Simulation summary

We ran PBE on NaSr2CBr [P4mm] (+0.75% uniaxial strain along [100]) and found that its lattice constant c is 5.117 Å, its density is 3.131 g/cm³, its mean distance to the nearest neighbour is 2.731 Å, its shortest distance from Br to its first shell of neighbours is 3.216 Å, its longest distance from Br to its first shell of neighbours is 3.253 Å and its mean transverse strain is -0.351 %.

When AlB3N4 [Imm2] is calculated with revPBE+D3, the volume is 9.6 Å³/atom.

We ran r²SCAN+D3(BJ) on K2CuBiBr6 (potassium copper bismuth bromide) [Fm-3m] and found that its hole mass (harmonic mean over directions) is 0.427 m_e.

When a sheet of CrCl3 (on the lattice of CrBr3) is calculated with PBE, the electron affinity is 5.48 eV.

We ran rev-vdW-DF2 on PbCdTe2 (lead cadmium telluride) [Cm] and found that its volume is 34.0 Å³/atom.

We ran PBEsol on BaTiO3 [Amm2] (+1.5% uniaxial strain along [001]) and found that its longest distance from O to its first shell of neighbours is 1.980 Å and its mean transverse strain is -0.185 %.

We ran PBEsol on the Mn-Ag-Sn compound MnAg2Sn [Fm-3m] and found that its density of states within about 0.2 eV of the Fermi level is 0.335 states/eV per atom, its mean Fermi velocity is 6.999 10⁵ m/s, its spin polarisation near the Fermi level is -36.95 % and its largest spin moment on one atom is 3.866 μB.

We ran PET-MAD-S 1.6+D3(BJ) (machine-learned potential) on BiSbSTe2 [R3m] and found that its lowest optical phonon at the zone centre (negative if imaginary) is 38.75 cm⁻¹.

When body-centered cubic Ag is calculated with r2SCAN (remark: doubtful), the energy relative to the fcc structure is 40.82 meV/atom.

When KBiHf2O6 [Pmm2] (+1.5% uniaxial strain along [010]) is calculated with PW91, the calculated smallest direct gap is 3.376 eV.

Measurements on Al0.40Ga0.60As (alloy, F-43m) find a band gap of 1.92 eV (film, 296 K, band-edge photoluminescence peak energy, composition by AES). When Ga3Al2As5 (gallium aluminum arsenide) [R3m] is calculated with r2SCAN, the calculated smallest direct gap is 1.322 eV.

We ran LDA on a two-dimensional (2D) nanosheet of Ti2SSe3 and found that its lattice constant a is 3.393 Å, its lattice constant b is 5.900 Å, its mean distance to the nearest neighbour is 2.441 Å, its height between the outermost atoms is 3.132 Å, its shortest distance from Se to its first shell of neighbours is 2.504 Å and its longest distance from Se to its first shell of neighbours is 2.533 Å.

When Rb2ZnSeSO6 [R-3m] is calculated with r2SCAN (remark: doubtful), the hole mass (harmonic mean over directions) is 9.224 m_e.

We ran HSE06 on In5PAs4 [I-4m2] (+3% uniaxial strain along [110]) and found that its calculated smallest direct gap is 0.393 eV.

When GeSb2Te4 [R-3m] (+1% biaxial strain in the (0001) plane) is calculated with PBEsol, the volume is 29.1 Å³/atom.

When InSb-I (-0.5% uniaxial strain along [111]) is calculated with PBE+D3, the energy relative to the unstrained cell is 0.150 meV/atom and the uniaxial stress, positive in tension is -0.294 GPa.

When the Ba-Mg-Bi compound BaMg2Bi2 [P-3m1] (-1.2% uniaxial strain along [0001]) is calculated with GW (G0W0@LDA), the calculated band gap is 1.03 eV.

When HfSn3O8 (hafnium tin oxide) [C222] (-0.75% biaxial strain in the (001) plane) is calculated with r2SCAN, the lattice constant a is 5.594 Å, the lattice constant b is 10.31 Å, the lattice constant c is 5.686 Å, the density is 6.710 g/cm³, the mean distance to the nearest neighbour is 2.051 Å and the shortest distance from Hf to its first shell of neighbours is 2.050 Å.

When a two-dimensional (2D) nanosheet of MnPSe3 is calculated with PBEsol (remark: not the ground state), the density of states within about 0.2 eV of the Fermi level is 0.419 states/eV per atom, the spin polarisation near the Fermi level is 61.18 % and the largest spin moment on one atom is 3.906 μB.

When WV3O8 [C2/m] is calculated with MACE-MPA-0 (machine-learned potential), the lowest optical phonon at the zone centre (negative if imaginary) is -314.4 cm⁻¹.

When the Mg-Au-Al compound MgAu2Al [P63/mmc] (-2% uniaxial strain along [0001]) is calculated with MACE-MPA-0 (machine-learned potential), the energy relative to the unstrained cell is 2.325 meV/atom and the uniaxial stress, positive in tension is -2.151 GPa.

In experiments on CuCr2O4 (Fddd), the ordered moment is 2.61 μB (for Cr, 2 K, neutron powder diffraction). We ran r2SCAN on CuCr2O4 [Fd-3m] and found that its largest spin moment on one atom is 2.786 μB.

We ran Stillinger-Weber (force field) on Cd3SSeTe [Imm2] and found that its bulk modulus is 50 GPa.

When SnSSe (alloy, P-3m1) is measured, the band gap is 1.59 eV (nanostructure, diffuse reflectance). We ran GW (G0W0@LDA) on 1T-SnSSe (+1.5% biaxial strain in the (0001) plane, other dimensions held) and found that its calculated band gap is 1.22 eV.

We ran GFN1-xTB (tight binding) on a sheet of MoSe2 (-1% biaxial strain in its plane) and found that its energy relative to the unstrained cell is 1.953 meV/atom and its mean in-plane stress, positive in tension is -0.965 N/m.

We ran PBEsol on tetra-auricupride (AuCu) (remark: without LO-TO splitting) and found that its top optical phonon is 204 cm-1.

We ran MACE-MPA-0 (machine-learned potential) on NbTiV2O8 (niobium titanium vanadium oxide) [Pm] and found that its lowest optical phonon at the zone centre (negative if imaginary) is -85.07 cm⁻¹.

When the Nb-Ru compound Nb2Ru3 [R-3m] is calculated with RPBE, the volume is 15.8 Å³/atom.

When unstrained TiO2 (anatase, I41/amd) is measured, the hole mass is 0.8 m_e (298 K). When TiO2 (titanium oxide) [Fd-3m] (-2.25% biaxial strain in the (110) plane, other dimensions held) is calculated with GFN1-xTB (tight binding) (remark: doubtful), the hole mass (harmonic mean over directions) is 2.195 m_e.

We ran PET-MAD-S 1.6 (machine-learned potential) on B1 VC (+1.6% biaxial strain in the (001) plane) (remark: without LO-TO splitting) and found that its top optical phonon is 507 cm-1.

When TiPdNi2Si4 (titanium palladium nickel silicide) [Pm] is calculated with r2SCAN, the density of states within about 0.2 eV of the Fermi level is 0.520 states/eV per atom.

We ran LDA on SnCO4 [C2] (at 7.5 GPa) and found that its calculated smallest direct gap is 1.351 eV.